DFT results

r2SCAN gives a two-dimensional structure of GST124 (GeSb2Te4) (-1% uniaxial strain along the shortest lattice vector) (remark: doubtful) a VBM depth below vacuum of 5.1 eV.

PBE0@PBE gives otavite (cadmium carbonate) a calculated direct band gap of 6.306 eV.

HSE06 predicts that NbRu4Al3 (Cmmm, no. 65) (-1.6% (100) biaxial strain) has a density of states within about 0.2 eV of the Fermi energy of 0.234 states/eV per atom, a strain energy per atom of 10.96 meV/atom and a ⟨σ∥⟩ (tension positive) of -8.242 GPa.

PBE0 predicts that hexagonal gadolinium oxide (+1.6% (11-20) biaxial strain) (remark: doubtful: the k-points may have missed a band edge, or a crossing of bands) has a calculated bandgap of 6.3 eV. As measured, unstrained Gd2O3 (Ia-3) has a band gap of 5.2 eV.

SevenNet-0 (machine-learned potential) predicts that Ag7Ga2 (P-3m1, no. 164) (under uniaxial strain of +2% in the [0001] direction, other dimensions fixed) has a strain energy per atom of 2.168 meV/atom and a uniaxial normal stress (compression negative) of 1.855 GPa.

PBEsol gives LaHfPO6 (P312) a C13 of 101.3 GPa, a C33 of 194.0 GPa, a C44 of 59.31 GPa, a ν (Hill average) of 0.327, a polycrystalline longitudinal sound velocity of 6.144 km s⁻¹ and a transverse acoustic velocity vT in polycrystalline form of 3.114 km s⁻¹.

PBEsol gives SrCuMnGe2 (I-4m2, no. 119) a mass density of 6.310 g/cm3, a ⟨dNN⟩ of 2.622 Å, a unit-cell parameter a of 4.209 Å, a length of lattice vector c of 10.44 Å and a mean distance between the copper site and the 4 closest atoms of 2.463 Å.

PET-MAD-S 1.6 (machine-learned potential) predicts that In4BAs4Sb (R3m, no. 160) (remark: without LO-TO splitting) has a top zone-centre optical mode of 613 1/cm.

PBEsol gives In7P4Sb3 (R3m, no. 160) a volume of 29 A^3/atom.

PBEsol+DMFT gives TiFeCoSi (P4222, no. 93) a largest screened d-shell local moment in the paramagnetic phase of 0.308 μ_B, a max. instantaneous d moment of 1.668 μ_B and a quasiparticle mass renormalization of 1.492.

MACE-MPA-0 (machine-learned potential) predicts that MgCd5S4Te2 (P3m1, no. 156) has a C44 of 11.93 GPa, a ν (Hill average) of 0.353, a polycrystalline longitudinal sound velocity of 3.623 km s⁻¹, a transverse acoustic velocity vT in polycrystalline form of 1.729 km s⁻¹ and a θD from the mean sound velocity of 187.6 K.

PBEsol predicts that Ge2N2O (Cmc21, no. 36) (strained +2.25% in shear between [100] and [010]) has a directional harmonic mean hole mass ⟨1/mh*⟩⁻¹ of 1.469 m₀, a strain energy per atom of 0.908 meV/atom and a tangential stress of 0.914 GPa.

MACE-MPA-0 (machine-learned potential) predicts that PbMg5Se6 (C2/m) has a bulk elastic modulus of 58 GPa.

r2SCAN predicts that MgRhF6 (R-3, no. 148) has a volume of 12 A^3/atom.

r2SCAN gives CsLaS2 (P63/mmc, no. 194) a polycrystalline shear modulus in the Voigt-Reuss-Hill approximation of 21.17 GPa, an aggregate Young's modulus Y (VRH) of 53.78 GPa, a C11 of 71.17 GPa, a C12 of 26.42 GPa and a C13 of 22.36 GPa.

MACE-MPA-0 (machine-learned potential) predicts that BaAgBi (P63/mmc) has a volume of 34 A^3/atom. Experimentally, it has a volume of 32.17 Å³/atom (293 K, diffraction).

MACE-MPA-0 (machine-learned potential) predicts that Na6PO5Br (F-43m, no. 216) has a polycrystalline shear modulus in the Voigt-Reuss-Hill approximation of 18.51 GPa, an aggregate Young's modulus Y (VRH) of 48.72 GPa, a C11 of 66.97 GPa, a C12 of 32.75 GPa, a C44 of 19.51 GPa and a ν (Hill average) of 0.316.

mBEEF predicts that Co2PtNi2Al5 (P4mm, no. 99) has a volume of 12 A^3/atom.

SevenNet-0 (machine-learned potential) predicts that PbCdSn2Se4 (I4/mmm, no. 139) has a ΔHf of -0.5 eV/atom.

r2SCAN gives stannite Cu2ZnSiTe4 (under uniaxial strain of +1.5% in the [110] direction) a strain energy per atom of 1.431 meV/atom and a uniaxial normal stress (compression negative) of 1.071 GPa.

r2SCAN gives Nb2Au4Cd3 (P-3m1, no. 164) (in the unit cell of Zr2Au4Cd3) a C33 of 111.8 GPa, a C44 of 24.29 GPa, a ν (Hill average) of 0.376, a polycrystalline longitudinal sound velocity of 3.238 km s⁻¹, a transverse acoustic velocity vT in polycrystalline form of 1.443 km s⁻¹ and a θD from the mean sound velocity of 180.5 K.

HSEsol gives Ru5Mo3 (P4/mmm, no. 123) a lowest optical phonon frequency at Γ (imaginary shown as negative) of 87.64 1/cm.

r2SCAN+D3(BJ) predicts that GeSiC (Ima2, no. 46) (at p = 1.5 GPa) has a volume of 13 A^3/atom.

HISS gives Mn2V3AlS8 (R-3m, no. 166) (in the unit cell of Mn2Cr3AlS8) a net magnetization of 0.3 μ_B/atom.